Calculated properties

Task: estimate the PBE+D3(BJ) result for trigonal MoSTe in P-3m1 (-0.8% biaxial strain parallel to (0001)).
Answer: cell parameter a 3.292 Å, lattice constant c 12.97 Å, ρ_calc 6.970 g/cm^3, average nearest-neighbor distance 2.510 Å, shortest Mo–X distance (X in the first shell) 2.413 Å and d_max from Mo to its first coordination shell 2.705 Å

Q: What does GGA-PBE give for D0a Cu3Al (+0.5% biaxial strain parallel to (010))?
A: The cell parameter a is 4.262 Å, the lattice parameter b is 5.183 Å, the lattice constant c is 4.566 Å, the ρ_calc is 7.166 g/cm^3, the average nearest-neighbor distance is 2.588 Å and the shortest Al–X distance (X in the first shell) is 2.591 Å.

Q: What does GGA-PBE give for monoclinic Li2Mn3NbO8 in C2/m?
A: The cell parameter a is 10.07 Å, the lattice parameter b is 6.141 Å, the lattice constant c is 6.148 Å, the ρ_calc is 4.287 g/cm^3, the average nearest-neighbor distance is 1.927 Å and the conventional unit cell angle β is 125.5 °.

Q: What does GGA-PBEsol give for LiMgSb in P4/nmm?
A: The cell parameter a is 4.213 Å, the lattice constant c is 7.141 Å, the ρ_calc is 4.009 g/cm^3 and the average nearest-neighbor distance is 2.808 Å.

When Mg (hcp, P63/mmc) at ambient pressure is measured, a = 3.209, c = 5.211 Å and the density is 1.738 g/cm³ (293 K).
Q: What does r2SCAN meta-GGA give for hcp Mg in P63/mmc (at 2 GPa)?
A: The cell parameter a is 3.126 Å, the lattice constant c is 5.064 Å, the ρ_calc is 1.883 g/cm^3, the average nearest-neighbor distance is 3.110 Å, the shortest Mg–X distance (X in the first shell) is 3.110 Å and the d_max from Mg to its first coordination shell is 3.126 Å.

Measurements on AlN (P63mc) find a = 3.112, c = 4.981 Å (wurtzite) and a density of 3.26 g/cm³ (wurtzite, 300 K).
Task: estimate the GGA-PBEsol result for wurtzite AlN.
Answer: cell parameter a 3.113 Å, lattice constant c 4.982 Å, ρ_calc 3.256 g/cm^3, average nearest-neighbor distance 1.891 Å and minimum distance from Al to any other atom 1.891 Å

Experimentally, Cr3Te4 (C2/m) has a = 14.02, b = 3.94, c = 6.87 Å (monoclinic, powder XRD, on the paper's own axes).
Q: What does GGA-PBE give for monoclinic Cr3Te4?
A: The cell parameter a is 14.11 Å, the lattice parameter b is 4.000 Å, the lattice constant c is 6.971 Å, the ρ_calc is 6.387 g/cm^3, the average nearest-neighbor distance is 2.753 Å and the conventional unit cell angle β is 118.2 °.

In the lab, NbN (P63/mmc) shows a = 2.968, c = 5.548 Å (hexagonal). In the lab, NbN (hexagonal) shows a density of 8.4 g/cm³.
Q: What does GGA-PBE give for δ′-NbN in P63/mmc (started as P63/mmc)?
A: The cell parameter a is 2.983 Å, the lattice constant c is 5.571 Å, the ρ_calc is 8.269 g/cm^3, the average nearest-neighbor distance is 2.215 Å and the minimum distance from Nb to any other atom is 2.215 Å.

Task: estimate the GGA-PBEsol result for tetragonal RhPt in P4/mmm.
Answer: cell parameter a 2.723 Å, lattice constant c 3.843 Å, ρ_calc 17.37 g/cm^3, average nearest-neighbor distance 2.720 Å, shortest Rh–X distance (X in the first shell) 2.720 Å and d_max from Rh to its first coordination shell 2.723 Å

Q: What does GGA-PBE give for triclinic In5NP3As in P1 (Cm atomic arrangement)?
A: The cell parameter a is 4.105 Å, the lattice parameter b is 5.778 Å, the lattice constant c is 10.95 Å, the ρ_calc is 5.107 g/cm^3 and the average nearest-neighbor distance is 2.439 Å.

Task: estimate the GGA-PBEsol result for trigonal Cu2ZnSnO4 in P-3m1.
Answer: cell parameter a 3.233 Å, lattice constant c 11.48 Å, ρ_calc 5.995 g/cm^3 and average nearest-neighbor distance 1.894 Å

Task: estimate the GGA-PBE result for Sn2CSiO8 in C2 (+2% biaxial strain in the (100) plane).
Answer: cell parameter a 6.777 Å, lattice parameter b 6.937 Å, lattice constant c 7.468 Å, ρ_calc 3.837 g/cm^3, average nearest-neighbor distance 1.599 Å and shortest Sn–X distance (X in the first shell) 1.964 Å

Task: estimate the r2SCAN meta-GGA result for Hf2ZrTiSi4 in Pm (+1.5% biaxial strain in the (001) plane).
Answer: cell parameter a 5.277 Å, lattice parameter b 3.796 Å, lattice constant c 6.744 Å, ρ_calc 7.478 g/cm^3, average nearest-neighbor distance 2.577 Å and shortest Ti–X distance (X in the first shell) 2.636 Å

In the lab, BiAlO3 (R3c) at ambient pressure shows a = 5.375, c = 13.391 Å (powder). In the lab, BiAlO3 (perovskite, R3c) at ambient pressure shows a density of 8.201 g/cm³ (from unit-cell volume).
Task: estimate the GGA-PBE result for rhombohedral BiAlO3 in R3c (at 2.5 GPa).
Answer: cell parameter a 5.394 Å, lattice constant c 13.34 Å, ρ_calc 8.418 g/cm^3, average nearest-neighbor distance 1.983 Å and avg. NN distance at the Al site (6 neighbors) 1.934 Å

Task: estimate the GGA-PBEsol result for FeCuMn4O8 in F-43m.
Answer: cell parameter a 8.158 Å, ρ_calc 5.716 g/cm^3 and average nearest-neighbor distance 1.932 Å

Q: What does GGA-PBEsol give for tetragonal RuCo2Ni2Si10 in I4mm (at 12 GPa)?
A: The cell parameter a is 3.701 Å, the lattice constant c is 27.05 Å, the ρ_calc is 5.531 g/cm^3 and the average nearest-neighbor distance is 2.265 Å.

Q: What does GGA-PBEsol give for tetragonal CaHf2W2S6 in P4/mmm (at 10 GPa)?
A: The cell parameter a is 4.696 Å, the lattice constant c is 8.705 Å, the ρ_calc is 8.280 g/cm^3, the average nearest-neighbor distance is 2.455 Å, the shortest Ca–X distance (X in the first shell) is 3.054 Å and the d_max from Ca to its first coordination shell is 3.320 Å.

Q: What does GGA-PBE give for orthorhombic Mn2Fe3Pt4Ni3 in Amm2?
A: The cell parameter a is 3.699 Å, the lattice parameter b is 16.14 Å, the lattice constant c is 5.371 Å, the ρ_calc is 12.78 g/cm^3, the average nearest-neighbor distance is 2.623 Å and the shortest Pt–X distance (X in the first shell) is 2.632 Å.

Q: What does PBE+D3(BJ) give for hexagonal ZrSeTe in P-6m2 (uniaxially strained by +2% along [11-20])?
A: The cell parameter a is 3.715 Å, the lattice constant c is 13.19 Å, the ρ_calc is 6.157 g/cm^3, the average nearest-neighbor distance is 2.794 Å, the shortest Se–X distance (X in the first shell) is 2.714 Å and the d_max from Se to its first coordination shell is 2.735 Å.

Q: What does GGA-PBEsol give for tetragonal Sr2HfTiO6 in P4/mmm (at 6 GPa)?
A: The cell parameter a is 5.582 Å, the lattice constant c is 3.977 Å, the ρ_calc is 6.668 g/cm^3, the average nearest-neighbor distance is 2.115 Å, the shortest O–X distance (X in the first shell) is 1.920 Å and the d_max from O to its first coordination shell is 2.027 Å.

Q: What does GGA-PBEsol give for Ir2Co5Ni in C2/m?
A: The cell parameter a is 8.702 Å, the lattice parameter b is 5.125 Å, the lattice constant c is 4.348 Å, the ρ_calc is 13.35 g/cm^3, the average nearest-neighbor distance is 2.519 Å and the conventional unit cell angle β is 108.8 °.

Task: estimate the PBE+D3(BJ) result for rhombohedral BiSbTe3 in R3m (uniaxially strained by +0.75% along [11-20]).
Answer: cell parameter a 4.333 Å, lattice constant c 29.93 Å, ρ_calc 7.270 g/cm^3, average nearest-neighbor distance 3.063 Å, shortest Sb–X distance (X in the first shell) 3.012 Å and d_max from Sb to its first coordination shell 3.165 Å

Q: What does GGA-PBE give for orthorhombic Sn4Ge3Si3 in Imm2 (uniaxially strained by +1.5% along [001])?
A: The cell parameter a is 4.221 Å, the lattice parameter b is 4.254 Å, the lattice constant c is 30.78 Å, the ρ_calc is 4.669 g/cm^3, the average nearest-neighbor distance is 2.571 Å and the shortest Si–X distance (X in the first shell) is 2.499 Å.

As measured, unstrained Zr2Al (I4/mcm) has a = 6.854, c = 5.501 Å (powder, X-ray diffraction). As measured, unstrained Zr2Al (phase not stated) has a density of 5.654 g/cm³ (X-ray density).
Task: estimate the r2SCAN meta-GGA result for Zr2Al in I4/mcm (-0.5% biaxial strain in the (001) plane).
Answer: cell parameter a 6.784 Å, lattice constant c 5.448 Å, ρ_calc 5.548 g/cm^3, average nearest-neighbor distance 2.847 Å, shortest Zr–X distance (X in the first shell) 2.908 Å and d_max from Zr to its first coordination shell 2.916 Å